First-principles data

r2SCAN+U predicts that BaHgCrF₄ (barium mercury chromium fluoride) (space group I4̄m2) has a largest local moment of 2.81 μB and a μ_0M_s of 0.00 T.
DFT-PBE gives chalcopyrite AgGaTe₂ an average volume per atom of 31.6 A^3/atom. In the lab, AgGaTe2 (I-42d) shows a volume of 29.51 Å³/atom (diffraction).
hybrid DFT (HSE06) predicts that K2PtBi2 (space group Cmcm) has a theoretical direct band gap of 0.39 eV.
DFT-PBE gives Th₂N₂S (space group P3̄m1) an average volume per atom of 19.4 A^3/atom.